First-principles data

## K$_{2}$AgAs (Cmcm, orthorhombic)
revPBE results
shear modulus (Hill average): 9.46 GPa
Young's modulus (Hill average): 24.30 GPa
Poisson's ratio (Hill average): 0.285
longitudinal speed of sound in a polycrystal: 3.059 km/s
transverse speed of sound in a polycrystal: 1.678 km/s
elastic Debye temperature: 175.0 K

## lithium magnesium nitride (P4$_{2}$/mmc, tetragonal), (101) facet, thickness t = 5.8 Å
HSE06@PBE results
theoretical smallest direct gap: 2.089 eV
expt.: bulk LiMgN (alloy, Fm-3m): band gap 3.2 eV (photoacoustic spectroscopy)

## Bi$_{4}$Sb$_{2}$Se$_{9}$, 2D form
PBE+D3(BJ) results
remark: doubtful: it includes the strain energy of another functional's geometry
energy of mixing from Sb2Se3 and Bi2Se3 as such sheets: -1.377 meV/atom

## M'-type lutetium tantalate, (010) facet, thickness t = 16.2 Å
DFT-PBEsol results
theoretical band gap: 4.03 eV

## TaW (Cmmm), (100) surface, 4.8 Å film
DFT-PBEsol results
density of states within about 0.2 eV of the Fermi level: 1.404 states/eV per atom

## Fe$_{5}$PtNi$_{4}$ (Pmmm, orthorhombic), (110) facet, thickness t = 8.4 Å
DFT-PBE results
surface energy: 2.00 J/m2

## Cd$_{2}$TeSe (P-4m2, tetragonal), neutral vacant selenium site, pure-element reservoirs, 32-atom supercell
DFT-PBE results
defect formation energy: 2.55 eV

## Cd₂AsBr (R3m, No. 160), substitutional Cu impurity at the Cd site (3-fold site), substituted fraction x = 1/14
DFT (LDA) results
theoretical gap between filled and empty levels: 0.000 eV

## indium gallium aluminum antimonide (InGaAl₂Sb₄) (P3m1), cadmium-on-indium substitution (Cd_In), substituted fraction x = 1/4
DFT-PBEsol results
lattice constant a: 4.378 Å
lattice constant c: 14.57 Å
mean distance from the doped site to its 4 nearest neighbours: 2.745 Å
change in volume per atom: -0.696 %

## Mn$_{4}$SbAs$_{3}$ (P-6m2, hexagonal)
PW91 results
theoretical band gap: 0.00 eV

## jacutingaite (Pt$_{2}$HgSe$_{3}$), indium at the platinum position (4-fold site), substitution level 1/12
DFT (LDA) results
density of states within about 0.4 eV of the Fermi level: 0.201 states/eV per atom

## W$_{4}$S$_{7}$Se (Pm, monoclinic), phosphorus at the sulfur position (site 2 of 7), 7.14% P-doped
rev-vdW-DF2 results
theoretical widest gap near the Fermi level: 0.705 eV
theoretical gap between filled and empty levels: 0.000 eV

## SiGe (R-3m, rhombohedral), arsenic at the germanium position (next to 4 Ge), substitution level 1/16
DFT (r2SCAN) results
substitution energy: 0.55 eV

## LiNiOS (P3m1), (11-20) surface, 6.0 Å film
r2SCAN+rVV10 results
ionization energy: 5.20 eV

## cesium monosilicide (Cmcm, orthorhombic), (001) facet, thickness t = 11.7 Å
AM05 results
remark: doubtful: it includes the strain energy of another functional's geometry
surface energy: 0.23 J/m2

## WRuO$_{4}$ (Cmmm, orthorhombic), (100) facet, thickness t = 6.8 Å
PW91 results
density of states within about 0.2 eV of the Fermi level: 0.673 states/eV per atom

## ZrTiN2 (P2/m)
DFT-PBEsol results
lattice constant a: 5.373 Å
lattice constant b: 3.105 Å
lattice constant c: 10.30 Å
β of the conventional cell: 99.95 °

## Ge$_{2}$Sb$_{2}$Se$_{5}$ (P-3m1, trigonal), 2D form, 1 ML
HSE06@PBE results
theoretical band gap: 0.89 eV

## In$_{2}$AlPAs$_{2}$ (Cm, monoclinic), (010) facet, thickness t = 8.4 Å
DFT-PBE results
ionization energy: 5.20 eV

## PdNiSi2 (Pmn21), (010) surface, 5.4 Å film
DFT (r2SCAN) results
surface energy: 1.82 J/m2

## In3PAsSb (Imm2), (010) surface, 4.4 Å film
DFT-PBE results
electron affinity: 3.79 eV

## ZrTaC$_{2}$ (R-3m, rhombohedral)
DFT-PBEsol results
energy of formation: -0.86 eV/atom

## SnSi$_{5}$GeC$_{5}$ (Pm, monoclinic)
DFT-PBE results
density of states within about 0.4 eV of the Fermi level: 0.079 states/eV per atom

## NbMoReS$_{6}$, neutral vacant sulfur site (next to 2 Nb and 1 Re) in a sheet, calculated in a cell of 27 atoms
DFT (r2SCAN) results
theoretical widest gap near the Fermi level: 0.923 eV
theoretical gap between filled and empty levels: 0.923 eV

## marcasite-type RuAs2 (Pnnm), (010) surface, 12.3 Å film
DFT-PBEsol results
surface energy: 1.59 J/m2

## ZrMoIr$_{2}$Si$_{2}$ (Pmn2$_{1}$, orthorhombic), (100) facet, thickness t = 5.7 Å
DFT (r2SCAN) results
surface energy: 2.73 J/m2

## cadmium iodide, sulfur at the iodine position in a sheet, +1% in-plane biaxial strain, 7.14% S doping
DFT (LDA) results
ionization energy: 6.50 eV

## InAlN$_{2}$ (Pmn2$_{1}$, orthorhombic), (100) facet, thickness t = 4.9 Å
DFT (LDA) results
remark: doubtful: it includes the strain energy of another functional's geometry
surface energy: 1.91 J/m2

## Fe$_{3}$Ni$_{2}$ (C2/m, monoclinic), (001) facet, thickness t = 16.5 Å
DFT-PBE results
work function: 4.60 eV

## L12 TiPt3 (Pm-3m), (111) surface, 6.8 Å film
DFT-PBEsol results
work function: 5.28 eV
expt.: work function 5.02 eV (single crystal, (111) face, ultraviolet photoelectron spectroscopy)

## Bi$_{4}$Te$_{3}$SSe$_{2}$ (Pm, monoclinic)
MACE-MPA-0+D3(BJ) (machine-learned potential) results
energy of formation: -0.32 eV/atom

## BiSbSTe$_{2}$ (Pm, monoclinic), (010) facet, thickness t = 6.3 Å
DFT-PBEsol results
surface energy: 0.45 J/m2